First-principles data

Task: estimate the MACE-MPA-0 (machine-learned potential) result for ZrTaB2 (space group P4/mmm).
Answer: shear modulus (Hill average) 130.8 GPa, Young's modulus (Hill average) 328.1 GPa, elastic constant C11 383.1 GPa, elastic constant C12 192.2 GPa, elastic constant C13 91.97 GPa and elastic constant C33 484.7 GPa

Q: What does DFT-PBEsol give for In4AsSb3 (space group P-4m2)?
A: The shear modulus (Hill average) is 21.55 GPa, the Young's modulus (Hill average) is 55.84 GPa, the elastic constant C11 is 78.78 GPa, the elastic constant C12 is 22.20 GPa, the elastic constant C13 is 35.86 GPa and the elastic constant C33 is 64.12 GPa.

Task: estimate the PET-OMat-S (machine-learned potential) result for Co3Ru (space group C2/m).
Answer: shear modulus (Hill average) 99.25 GPa, Young's modulus (Hill average) 242.0 GPa, Poisson's ratio (Hill average) 0.219, longitudinal speed of sound in a polycrystal 5.274 km/s, transverse speed of sound in a polycrystal 3.164 km/s and elastic Debye temperature 459.9 K

Q: What does SevenNet-0 (machine-learned potential) give for KP2 (space group Fd-3m)?
A: The shear modulus (Hill average) is 26.68 GPa, the Young's modulus (Hill average) is 72.76 GPa, the elastic constant C11 is 123.7 GPa, the elastic constant C12 is 71.80 GPa, the elastic constant C44 is 27.17 GPa and the Poisson's ratio (Hill average) is 0.364.

When NiCoFe (alloy, Fm-3m) is measured, the shear modulus is 65 GPa (isotropic average from single-crystal sound velocities), the Young's modulus is 174 GPa (isotropic average from single-crystal sound velocities) and the Poisson's ratio is 0.34 (isotropic average from single-crystal sound velocities).
Q: What does MACE-MPA-0 (machine-learned potential) give for NiCoFe (space group Amm2)?
A: The shear modulus (Hill average) is 71.86 GPa, the Young's modulus (Hill average) is 189.9 GPa, the Poisson's ratio (Hill average) is 0.321, the longitudinal speed of sound in a polycrystal is 5.684 km/s, the transverse speed of sound in a polycrystal is 2.918 km/s and the elastic Debye temperature is 432.6 K.

Q: What does MACE-MPA-0+D3(BJ) (machine-learned potential) give for Ga5InPAs5 (space group Cm)?
A: The shear modulus (Hill average) is 32.71 GPa, the Young's modulus (Hill average) is 85.34 GPa, the Poisson's ratio (Hill average) is 0.305, the Vickers hardness (empirical estimate) is 4.939 GPa, the longitudinal speed of sound in a polycrystal is 4.760 km/s and the transverse speed of sound in a polycrystal is 2.523 km/s.

Task: estimate the DFT-PBEsol result for Pb3S2Se (space group P-3m1).
Answer: shear modulus (Hill average) 31.91 GPa, Young's modulus (Hill average) 80.81 GPa, elastic constant C11 98.28 GPa, elastic constant C12 29.93 GPa and elastic constant C13 44.88 GPa

Q: What does SevenNet-0 (machine-learned potential) give for Mn3Fe4Ni (space group C2/m) (remark: doubtful: it relaxed to a cell whose proportions differ from the given one's by over 8%)?
A: The shear modulus (Hill average) is 58.70 GPa and the Young's modulus (Hill average) is 150.5 GPa.